First-principles data

We ran MS2 on a sheet of VS2 (on the lattice of WS2) and found that its E_vac − E_CBM is 5.84 eV. When lithium tetraiodoaluminate (space group P-4m2) is calculated with r2SCAN+rVV10, the E_f is -0.94 eV/atom. We ran HSE06 on CdHgS2 (space group P-4m2) and found that its theoretical minimum direct band gap is 1.350 eV. We ran HSE06@PBE on Sn3GeSe4 (space group Cm) (remark: doubtful: the step to a band edge, which was taken from another method's bands, may not hold here) and found that its theoretical band-gap energy is 0.00 eV. We ran GLLB-SC on Zr2Br5Cl3 (space group P1) ((010) biaxial strain, ε = +1.2%) (remark: doubtful) and found that its electron band mass is 3.66 m_e. When LiNbO3-type lithium tantalate is calculated with GLLB-SC (remark: doubtful), the electron band mass is 1.27 m_e. We ran PBEsol on InGaP2 (space group Cm) (+1.5% uniaxial strain along [100]) and found that its harmonic mean of the directional hole effective masses is 0.171 m_e. We ran PBEsol on Pb2CGe (space group R3m) and found that its E_f is 1.02 eV/atom. We ran PET-OMAD-S (machine-learned potential) on VWMo2Si8 (space group I-4m2) (remark: without LO-TO splitting) and found that its highest-frequency Γ mode without LO–TO splitting is 414 cm⁻¹. When In2AlAsSb2 (space group P3m1) (constrained to the Ga2AlAsSb2 lattice) is calculated with PBE+D3, the theoretical band-gap energy is 0.00 eV. We ran rev-vdW-DF2 on NbMo3Te8 (space group P-6m2) (remark: doubtful) and found that its N(E) within ~0.4 eV of EF is 0.282 states/eV per atom. When zinc-blende AlP (space group F-43m) is calculated with RPBE+D3, the volume per atom is 20.6 Å3/atom. We ran PBE on Cr3MnNi2B4 (space group Cmcm) and found that its maximum local spin moment is 0.840 Bohr magnetons. When MgZn4O5 (space group C2/m) ((001) biaxial strain, ε = -0.5%) is calculated with PBEsol, the εs is 21.8. We ran PBE on Ba2TiSnO6 (space group P4/mmm) and found that its D_calc is 6.452 g cm⁻³, its mean NN distance is 2.186 angstrom, its lattice parameter a is 4.112 angstrom, its unit-cell edge length c is 8.178 angstrom and its average Ba-site bond length (12 nearest neighbors) is 2.902 angstrom. We ran SevenNet-l3i5 (machine-learned potential) on KCuMoN2 (space group P-4m2) (-1.5% strain along [100], no Poisson relaxation) and found that its strain energy is 1.511 meV/atom and its uniaxial stress (+ tensile, − compressive) is -1.907 GPa. We ran PBEsol on SrBaRu2O6 (space group P4/mmm) (-1% biaxial strain in the (001) plane) and found that its volume per atom is 12.1 Å3/atom. When Ga2TeS (space group R-3m) is calculated with PBEsol, the E_f is -0.28 eV/atom. When RuCuAl (space group F-43m) ((111) biaxial strain, ε = +3%) is calculated with RPBE, the strain energy is 5.876 meV/atom. When Nb2AsP (space group Imm2) is calculated with LDA (remark: doubtful: it includes the strain energy of another functional's geometry), the E_f is -0.92 eV/atom. When 24R-silicon carbide is calculated with PBEsol, the lattice parameter a is 3.081 angstrom, the unit-cell edge length c is 60.45 angstrom, the D_calc is 3.216 g cm⁻³, the mean NN distance is 1.887 angstrom, the minimum distance from C to its nearest neighbors is 1.886 angstrom and the maximum first-shell C–neighbour separation r_max is 1.894 angstrom. In the lab, it shows a = 3.082, c = 60.49 Å (24-layer polytype, diffraction). In the lab, SiC (6H, P63mc) shows a density of 3.21 g/cm³ (calculated from cell, X-ray). When ReSbBr (space group P-6m2) is calculated with LDA, the N(E) within ~0.2 eV of EF is 1.097 states/eV per atom, the spin polarisation near the Fermi level is 10.38 % and the maximum local spin moment is 0.559 Bohr magnetons. We ran WC on Ga2AlN2As (space group P3m1) and found that its N(E) within ~0.4 eV of EF is 0.123 states/eV per atom. We ran PBE on PbSnS2 (space group R-3m) and found that its volume per atom is 26.0 Å3/atom. When ScNbN2O (space group Cmmm) (-1% axial strain in the [010] direction) is calculated with PBE, the lattice parameter a is 5.530 angstrom, the b lattice parameter is 10.53 angstrom, the unit-cell edge length c is 5.655 angstrom, the D_calc is 3.669 g cm⁻³, the mean NN distance is 1.953 angstrom and the minimum distance from Sc to its nearest neighbors is 1.868 angstrom. We ran r2SCAN on MgZnO2 (space group P3m1) (at 10 GPa) and found that its min. optical phonon freq. at Γ (imag. as negative) is 131.6 cm⁻¹, its direction-averaged optical dielectric constant is 3.386 and its static refractive index n(0) averaged over directions is 1.840. We ran PET-OMat-S (machine-learned potential) on Hf3CN2 (space group P-3m1) (-1% axial strain in the [0001] direction) and found that its volume per atom is 11.9 Å3/atom. We ran LDA on Mo2Se3Te (space group P-3m1) (remark: doubtful: the gap is so narrow that the bands may be inverted) and found that its harmonic mean of the directional hole effective masses is 1.431 m_e. When In2ClBr (space group R-3m) is calculated with MS2, the theoretical minimum direct band gap is 1.208 eV. We ran PBE on PbZnSSe (space group P3m1) and found that its electron band mass is 0.14 m_e. When cubic perovskite AlLaO3 (+1% axial strain in the [110] direction) is calculated with r2SCAN, the volume per atom is 10.9 Å3/atom. Experimentally, unstrained AlLaO3 (Pm-3m) has a volume of 11.08 Å³/atom (diffraction). We ran PET-MAD-S 1.6+D3(BJ) (machine-learned potential) on Cs4BiTaCl12 (space group P-3m1) and found that its bulk elastic modulus is 12 GPa.